GGA-PBEsol run on Fe5Co2MnNi2 (P4/mmm), -3% uniaxial strain along [100] finished: calculated energy band gap = 0.00 eV
r²SCAN run on tetragonal MgLa₆Si (P4/mmm, #123) finished: DOS within ~0.2 eV of E_F = 1.337 states/eV per atom
GGA-PBEsol run on tetragonal La₂Ni₂In (P4/mbm, #127) finished: V/N = 21.6 Å3/atom
GFN1-xTB (tight binding) run on TiS2 (P-3m1), +1.5% biaxial strain in the (0001) plane (remark: doubtful: it relaxed to a cell whose proportions differ from the given one's by over 8%; without LO-TO splitting) finished: highest phonon wavenumber at q = 0 (without LO–TO splitting) = 307 cm⁻¹
WC run on cubic Nb₃InN₄ (Pm-3m, #221) finished: DOS within ~0.2 eV of E_F = 0.550 states/eV per atom
WC run on triclinic NaWOH₃ (P-1, #2) finished: DOS within ~0.4 eV of E_F = 0.240 states/eV per atom
HSE run on orthorhombic Cd₃PbSe₄ (Amm2, #38) finished: calculated energy band gap = 0.68 eV
GGA-PBE run on TaRuS4 (P21/c) finished: calculated energy band gap = 0.00 eV
LDA run on tetragonal Sc₂Pd₃Al₃ (P-4m2, #115), +1.5% equibiaxial strain in (001) finished: calculated energy band gap = 0.00 eV
LAK run on orthorhombic Al₂AsSb (Ima2, #46) (remark: doubtful: it includes the strain energy of another functional's geometry) finished: relative energy vs. P-4m2 ordering = 3.897 meV per atom
PET-MAD-S 1.6 (machine-learned potential) run on Sc4AlN5 (R-3m) finished: isotropic shear modulus μ (Hill approximation) = 163.8 GPa, Young's modulus (Voigt–Reuss–Hill average) = 390.0 GPa, second-order elastic constant C11 = 435.4 GPa, second-order elastic constant C12 = 110.4 GPa, second-order elastic constant C13 = 84.43 GPa, second-order elastic constant C33 = 461.6 GPa
LDA run on B2 NiMn (Pm-3m, #221) finished: DOS within ~0.2 eV of E_F = 0.727 states/eV per atom, Fermi velocity averaged over the Fermi surface = 3.727 10⁵ m/s, degree of spin polarisation around E_F = -64.88 %, maximum atom-resolved spin moment = 3.574 μB
GGA-PBEsol run on B2 RuAl (Pm-3m, #221), under uniaxial strain of -1.6% in the [001] direction finished: V/N = 13.1 Å3/atom [lab value: unstrained RuAl (Pm-3m): volume 13.39 Å³/atom (diffraction)]
GGA-PBE run on tetragonal InGaO₃ (I4/mcm, #140), at a pressure of 3 GPa finished: lattice parameter along the a axis = 5.484 Å, cell length c = 7.342 Å, density = 6.996 g/cm^3, nearest-neighbor distance averaged over all atoms = 2.001 Å, minimum first-shell coordination distance d_min of O = 1.836 Å, distance from O to its farthest first-shell neighbor = 2.240 Å
GGA-PBE run on tetragonal SrCrO₂ (P4/mmm, #123) finished: maximum atom-resolved spin moment = 3.048 μB
GGA-PBEsol run on GeTe, 2D slab, -1.5% in-plane biaxial strain finished: reciprocal of the direction-averaged inverse hole effective mass = 0.043 mₑ, E_strained − E_unstrained = 4.423 meV per atom, mean in-plane stress (σ_xx + σ_yy)/2 (negative in compression) = -1.118 N/m
SevenNet-0 (machine-learned potential) run on trigonal Li₆In₅Al (P3m1, #156) finished: softest optical mode frequency at q = 0 (negative if unstable) = 22.99 cm⁻¹
GGA-PBE run on trigonal MgZn₂O₃ (P-3m1, #164), at a pressure of 9 GPa finished: static k value = 16.6
GGA-PBE run on tetragonal RuO₂ (P4₂/mnm, #136) finished: DOS within ~0.2 eV of E_F = 0.580 states/eV per atom
r²SCAN run on Zr6CN5 (P2/m), +3.6% uniaxial strain along [100] finished: DOS within ~0.4 eV of E_F = 0.294 states/eV per atom, E_strained − E_unstrained = 17.89 meV per atom, stress along the uniaxial loading direction (positive for tension) = 13.02 GPa
HSE run on trigonal YbMg₂Sb₂ (P-3m1, #164), (0001) biaxial strain, ε_∥ = +1.5%, ε_⊥ = 0 (remark: 4f levels left out) finished: calculated energy band gap = 1.08 eV
HSE run on Sc3InB2N6 (C2) finished: calculated energy band gap = 1.64 eV
r²SCAN run on cubic KCdI₃ (Pm-3m, #221), at a pressure of 4 GPa finished: softest optical mode frequency at q = 0 (negative if unstable) = 13.70 cm⁻¹
r²SCAN run on HfV2W3 (Cmmm) finished: calculated energy band gap = 0.00 eV
PBE0@PBE run on trigonal Y₂NAs (P3m1, #156) finished: calculated lowest direct band-gap energy E_dir = 2.700 eV
GGA-PBEsol run on orthorhombic In₂Ga₂P₃Sb (Amm2, #38), +1% equibiaxial strain in (010) finished: distance from P to its farthest first-shell neighbor = 2.607 Å, strain along the (010) plane normal = -0.623 %
GW (G0W0 from PBEsol) run on GeSiN2O (P21), +1.5% biaxial strain in the (100) plane finished: calculated energy band gap = 5.50 eV
LAK run on hexagonal CrNiAs (P-62m, #189), -2.4% equibiaxial strain in (0001) finished: DOS within ~0.2 eV of E_F = 0.268 states/eV per atom, degree of spin polarisation around E_F = 1.41 %, maximum atom-resolved spin moment = 3.367 μB [lab value: unstrained CrNiAs (P-62m): ordered moment 1.25 μB (powder, for Cr, neutron diffraction)]
PW91 run on MnP-type NiSi (Pnma), +2.4% uniaxial strain along [001], other dimensions held finished: DOS within ~0.2 eV of E_F = 0.313 states/eV per atom, E_strained − E_unstrained = 5.120 meV per atom, stress along the uniaxial loading direction (positive for tension) = 5.145 GPa
HSE06@PBE run on zabuyelite (Li2CO3) (C2/c), -2.25% biaxial strain in the (100) plane, other dimensions held finished: calculated lowest direct band-gap energy E_dir = 7.418 eV [lab value: unstrained Li2CO3 (C2/c): optical gap 7.5 eV (roughly, between 7.1 and 7.6 eV by the onset's assumed shape, at 295 K, by reflection electron energy loss spectroscopy)]
MACE-MPA-0 (machine-learned potential) run on orthorhombic AgCu₃Ni₂Sn₂ (Amm2, #38), at a pressure of 16 GPa finished: V/N = 13.3 Å3/atom
GGA-PBEsol run on monoclinic AgCrSnS₄ (P2/m, #10) finished: formation energy per atom = -0.45 eV/atom